{"formula": "VReSTe3", "sg": "No. 156", "case": "P = 4 GPa", "xc": "PBE+D3(BJ)", "density of states within about 0.2 eV of the Fermi level [states/eV per atom]": 0.604}
{"formula": "MnSn2", "sg": "No. 140", "case": "-2.25% biaxial strain parallel to (100)", "xc": "WC", "density of states within about 0.2 eV of the Fermi level [states/eV per atom]": 0.530, "spin polarisation near the Fermi level [%]": -32.64, "largest spin moment on one atom [μB]": 2.210, "measured": "unstrained MnSn2 (I4/mcm): ordered moment = 2.33 μB (for Mn, neutron diffraction)"}
{"formula": "GaRu3C", "sg": "No. 221", "case": "in the ZrRu3C lattice", "xc": "r2SCAN meta-GGA", "density of states within about 0.2 eV of the Fermi level [states/eV per atom]": 0.927}
{"formula": "Cd6SiGeO2", "sg": "No. 44", "xc": "DFT-LDA", "density of states within about 0.2 eV of the Fermi level [states/eV per atom]": 0.211}
{"formula": "Mn6InGaN2", "sg": "P4/mmm", "case": "-4.5% biaxial strain in the (001) plane, other dimensions held", "xc": "DFT (PBEsol)", "density of states within about 0.2 eV of the Fermi level [states/eV per atom]": 0.734, "spin polarisation near the Fermi level [%]": -19.38, "largest spin moment on one atom [μB]": 1.621, "energy relative to the unstrained cell [meV/atom]": 96.50, "mean in-plane stress, positive in tension [GPa]": -35.92}
{"formula": "ordered Ta0.5Nb0.5S2", "sg": "No. 187", "xc": "PBE+D3(BJ)", "density of states within about 0.2 eV of the Fermi level [states/eV per atom]": 0.808}
{"formula": "ordered W0.5Mo0.5N", "sg": "No. 25", "case": "-3% equibiaxial strain in (100), other strain components zero", "xc": "r2SCAN meta-GGA", "density of states within about 0.2 eV of the Fermi level [states/eV per atom]": 0.473, "energy relative to the unstrained cell [meV/atom]": 57.55, "mean in-plane stress, positive in tension [GPa]": -32.61}
{"formula": "TiSi", "sg": "Cmmm", "case": "-3% biaxial strain in the (001) plane", "xc": "optB88-vdW", "density of states within about 0.2 eV of the Fermi level [states/eV per atom]": 0.553, "energy relative to the unstrained cell [meV/atom]": 15.23, "mean in-plane stress, positive in tension [GPa]": -5.737}
{"formula": "HfZrW2P4", "sg": "Pmm2", "case": "-1.5% biaxial strain in the (010) plane", "xc": "DFT (PBE)", "remark": "doubtful", "density of states within about 0.2 eV of the Fermi level [states/eV per atom]": 0.133}
{"formula": "TiNbN2", "sg": "No. 12", "case": "-1.5% strain applied along the [010] axis", "xc": "DFT (PBEsol)", "density of states within about 0.2 eV of the Fermi level [states/eV per atom]": 0.423, "energy relative to the unstrained cell [meV/atom]": 2.839, "uniaxial stress, positive in tension [GPa]": -5.743}
{"formula": "Mg2AgSn2", "sg": "I41/amd", "case": "on the lattice of Li2AgSn2", "xc": "DFT (PBEsol)", "density of states within about 0.2 eV of the Fermi level [states/eV per atom]": 0.385}
{"formula": "MgFeO3", "sg": "R-3", "xc": "DFT (PBEsol)", "density of states within about 0.2 eV of the Fermi level [states/eV per atom]": 0.558, "spin polarisation near the Fermi level [%]": -100, "largest spin moment on one atom [μB]": 1.583}